Simulation summary

crystal & space group & functional & cell volume per atom [Å³/atom] & experiment \\
\hline
orthorhombic V2O3 (vanadium trioxide) & Pnma, no. 62 & MACE-MPA-0 (machine-learned potential) & 10.0 & V2O3 (R-3c): volume = 9.88 Å³/atom (diffraction) \\